Calculated properties

Within PET-OMAD-S (machine-learned potential), Ba4Pt4Ga6SnPb [P1, no. 1] is found to have a V/N of 24 A^3/atom.
In experiments on Ba2CdAs2 (Cmc21), the volume is 32.18 Å³/atom (150 K, diffraction). Ba2CdAs2 [Ibam, no. 72] was studied in DFT-r2SCAN, where its V/N equals 33 A^3/atom.
Within DFT-HSE06, Sr4MgIn3 [R-3m, no. 166] is found to have a V/N of 34 A^3/atom.
Within EAM (force field), NiAu6Cu5 [Immm] is found to have a V/N of 14 A^3/atom.
Zr2CoS4 [Cm] was studied in DFT-r2SCAN, where its V/N equals 19 A^3/atom.
Within AM05, SnGe3SSe3 [Pm] is found to have a V/N of 23 A^3/atom.
WPd5Cu4 [P4/mmm, no. 123] was studied in PET-OMAD-S (machine-learned potential), where its V/N equals 13 A^3/atom.
CoPdPt2Cu10 [Pm, no. 6] was studied in EAM (force field), where its V/N equals 12 A^3/atom.
Mn2Ni2Co [Cm, no. 8] was studied in PET-OMat-S (machine-learned potential), where its V/N equals 11 A^3/atom.
In experiments on NiCuSb2 (P-3m1), the volume is 18.26 Å³/atom (diffraction). Within MACE-MPA-0 (machine-learned potential), NiCuSb2 [P-3m1, no. 164] is found to have a V/N of 19 A^3/atom.
Within DFT-PBEsol, Ba3Zn2Ge4 [C2/m, no. 12] is found to have a V/N of 27 A^3/atom.
Ni3CN [Cmcm, no. 63] was studied in BEEF-vdW, where its V/N equals 9 A^3/atom.
WPt3CuAg [I4/mmm, no. 139] was studied in DFT-r2SCAN, where its V/N equals 15 A^3/atom.
Within DFT-HSE06, Ba2Cu2S3O [Fmmm, no. 69] is found to have a V/N of 22 A^3/atom.
CaCuP2 [Cmcm, no. 63] was studied in DFT-PBEsol, where its V/N equals 17 A^3/atom.
Experiment gives SrSe (Fm-3m) a volume of 30.23 Å³/atom (diffraction). rock-salt SrSe [Fm-3m] was studied in DFT-PBEsol, where its V/N equals 30 A^3/atom.
Ag2ZnSiS4 [Pmn2_1, no. 31] was studied in PET-OMat-S+D3(BJ) (machine-learned potential), where its V/N equals 20 A^3/atom.
VPd [P4/nmm, no. 129] was studied in MEAM (force field) (remark: doubtful: it relaxed to a cell whose proportions differ from the given one's by over 8%), where its V/N equals 14 A^3/atom.
Mg2CdO3 [C2/c, no. 15] was studied in MACE-MPA-0 (machine-learned potential), where its V/N equals 11 A^3/atom.
Pb4S2SeTe [R-3m, no. 166] was studied in DFT-r2SCAN, where its V/N equals 29 A^3/atom.
Within DFT-r2SCAN, Zr2Au2In [P42/mnm] is found to have a V/N of 20 A^3/atom.
Within GAM, CsHgBrI2 [P2_1/m, no. 11] is found to have a V/N of 51 A^3/atom.
Within DFT-r2SCAN, HfNbTi3C5 [I4mm] is found to have a V/N of 11 A^3/atom.
Within DFT-r2SCAN, VFe2Pt9 [P4/mmm] is found to have a V/N of 15 A^3/atom.
Within r2SCAN+D3(BJ), TaTi4Nb4 [Fmm2, no. 42] is found to have a V/N of 17 A^3/atom.
CuAgAl2STe3 [P1, no. 1] was studied in DFT (LDA), where its V/N equals 25 A^3/atom.
Sn2Ge3STe4 [Cm, no. 8] was studied in MACE-MPA-0 (machine-learned potential), where its V/N equals 29 A^3/atom.
Within DFT-r2SCAN, TaMo [C2/m, no. 12] is found to have a V/N of 17 A^3/atom.
Cs2PbCl2I2 [I4/mmm] was studied in DFT-r2SCAN, where its V/N equals 44 A^3/atom.
Within MACE-MPA-0 (machine-learned potential), PdTl2Cl6 [Fm-3m] is found to have a V/N of 28 A^3/atom.
Cd2TiO4 [P4_322, no. 95] was studied in DFT-r2SCAN, where its V/N equals 13 A^3/atom.
Cu5AgSn2Sb2 [Pm, no. 6] was studied in DFT-PBEsol, where its V/N equals 17 A^3/atom.